First-principles data

| Crystal | Space group | System | Method | Cell volume per atom [Å³ per atom] | observed |
|---|---|---|---|---|---|
| GaAlP2 | P3m1 | - | PBE | 20.9 | - |
| Na2NCl | P-6m2 | - | PBE | 19.6 | - |
| Cu2ZnPbS4 | I-42m | - | PET-OMAD-S (machine-learned potential) | 20.1 | - |
| ordered NiGe$_{0.5}$Si$_{0.5}$ | P2$_{1}$/m | at p = 6 GPa | RPBE | 12.9 | - |
| Be$_{2}$Si | Fm-3m | ε$_{biax}$ = -0.5% in the (001) plane | PBEsol | 12.1 | - |
| YLuSi$_{2}$O$_{7}$ | C2 | - | PBEsol | 12.8 | - |
| Mg$_{4}$Zn$_{3}$O$_{7}$ | R-3m | -1.5% [1-100] uniaxial strain | r2SCAN | 9.4 | - |
| cubic perovskite strontium stannate | - | - | rigid-ion Morse (force field) | 13.5 | SrSnO3 (Pnma): volume = 13.07 Å³/atom (diffraction) |